- Si3Ge2Sn (P3m1, #156), under biaxial strain of +3.6% in the (0001) plane: PET-OMat-S (machine-learned potential) (remark: without LO-TO splitting) top zone-centre optical mode 390 cm-1
- ZnAl2Se4, isolated sheet, fixed ZnAl2S4 cell: GGA-PBEsol (remark: without LO-TO splitting) top zone-centre optical mode 490 cm-1
- CdZnSeTe (P3m1, #156), +1% biaxial strain parallel to (0001), zero out-of-plane strain: PET-OMat-S (machine-learned potential) (remark: without LO-TO splitting) top zone-centre optical mode 167 cm-1
- YFeO3 (Pm-3m, #221): GGA-PBEsol (remark: without LO-TO splitting) top zone-centre optical mode 749 cm-1
- TiMoRh3Co3 (P4mm, #99): PET-OMat-S (machine-learned potential) (remark: without LO-TO splitting) top zone-centre optical mode 247 cm-1
- Hf3ZrNb2N6 (P-3m1, #164): MACE-MPA-0 (machine-learned potential) (remark: without LO-TO splitting) top zone-centre optical mode 492 cm-1
- monoclinic InSe (C2/m, #12), under 1.5 GPa: PBEsol+D3 (remark: doubtful; without LO-TO splitting) top zone-centre optical mode 224 cm-1; vs observed: InSe (gamma (layered), R3m) at ambient pressure: highest zone-centre phonon 227 cm⁻¹ (Raman)
- Al3NP2 (P3m1, #156), +3% biaxial strain parallel to (0001), zero out-of-plane strain: GGA-PBE (remark: without LO-TO splitting) top zone-centre optical mode 641 cm-1